MACE-MPA-0 (machine-learned potential) run on Au7Ag2In2 (C2/m) finished: volume = 20.0 A^3/atom
MACE-MPA-0 (machine-learned potential) run on Cr1 Mo2 N1 Ni1 (P4/mmm) finished: volume = 12.5 A^3/atom
PET-OMat-S+D3(BJ) (machine-learned potential) run on C4H10N12O8 (C2/c), at 1.5 GPa (remark: doubtful: it relaxed to a cell whose proportions differ from the given one's by over 8%) finished: volume = 9.3 A^3/atom; vs experiment: C4H10N12O8 (C2/c) at ambient pressure: volume = 10.27 Å³/atom (296 K, diffraction)
r2SCAN run on Hf2 In1 O6 Rb1 (P4/mmm) finished: volume = 14.9 A^3/atom
rVV10 run on Cu2 Te3 (R-3m) finished: volume = 23.7 A^3/atom
PBEsol run on Co3 Fe3 Pt2 (Fmmm), (010) biaxial strain, ε = -0.75% finished: volume = 12.0 A^3/atom
r2SCAN run on C1 Mo3 N1 Ru1 (Imm2), uniaxially strained by -0.5% along [100] finished: volume = 12.0 A^3/atom
LDA run on body-centered cubic Ag, uniaxially strained by +3.6% along [001] finished: volume = 16.3 A^3/atom; vs experiment: unstrained Ag (Fm-3m): volume = 17.05 Å³/atom (293 K, diffraction)
N12 run on Ag2 Cd1 S1 Sn1 Te3 (Cc) finished: volume = 30.8 A^3/atom
vdW-DF-cx run on P (P2/m) finished: volume = 18.7 A^3/atom; vs experiment: P (Cmce): volume = 19.03 Å³/atom (293 K, diffraction)
PET-MAD-S 1.6 (machine-learned potential) run on Ag1 Pd1 Ti8 Zn2 (I4/mmm), uniaxially strained by -1% along [001] (remark: doubtful: it relaxed to a cell whose proportions differ from the given one's by over 8%) finished: volume = 16.3 A^3/atom
r2SCAN+D3(BJ) run on BaPtO3 (P6322) finished: volume = 17.2 A^3/atom
LAK run on Ga3 Y1 (Pm-3m) finished: volume = 20.3 A^3/atom
r2SCAN run on Pd5 Pt2 (C2/m), (001) biaxial strain, ε = +1% finished: volume = 15.1 A^3/atom
SevenNet-0 (machine-learned potential) run on H4 K2 Zn1 (I4/mmm) finished: volume = 14.6 A^3/atom
PBEsol run on AgCuS2 (P21/c) finished: volume = 17.2 A^3/atom
LDA run on B3 N2 P1 (Fmm2), external pressure of 3 GPa finished: volume = 10.1 A^3/atom
PBEsol run on Ge5S6 (C2/m) finished: volume = 19.2 A^3/atom
PET-OMat-S (machine-learned potential) run on Au3 Ti1 (Pmmn) finished: volume = 17.2 A^3/atom
HSE06+D3 run on α-KrF2 finished: volume = 20.0 A^3/atom
MACE-MPA-0 (machine-learned potential) run on Cr1 Ir3 Mn2 (Amm2) finished: volume = 13.2 A^3/atom
PBEsol run on As2 Ga2 In5 Sb5 (R3m), external pressure of 1 GPa finished: volume = 30.5 A^3/atom
PBEsol run on Cr3 Cu2 S8 V1 (R-3m) finished: volume = 16.3 A^3/atom
PET-OMat-S (machine-learned potential) run on Ca2 Ga3 Pd1 (Fmmm) finished: volume = 21.5 A^3/atom
r2SCAN run on Ba1 Ca1 Fe1 O6 Sr1 (P42/mmc) finished: volume = 13.5 A^3/atom
PBEsol run on Ti3Te4 (P63/m) finished: volume = 25.2 A^3/atom
HSE06 run on Nb12 O33 W1 (C2), (100) biaxial strain, ε = -1% finished: volume = 13.6 A^3/atom
PBEsol run on Cs3Au2I (C2/c) finished: volume = 49.1 A^3/atom
MACE-MPA-0 (machine-learned potential) run on Ce1 Li2 Zn3 (P6/mmm) finished: volume = 18.0 A^3/atom
PBEsol run on Cd1 Cs4 Mg1 Pb2 (C2/m) finished: volume = 45.8 A^3/atom
PBEsol run on Sn3Se4 (C2/m), at 4.5 GPa finished: volume = 25.0 A^3/atom
SevenNet-0 (machine-learned potential) run on Cr1 Ni2 O8 Zn5 (P4/mmm) finished: volume = 10.1 A^3/atom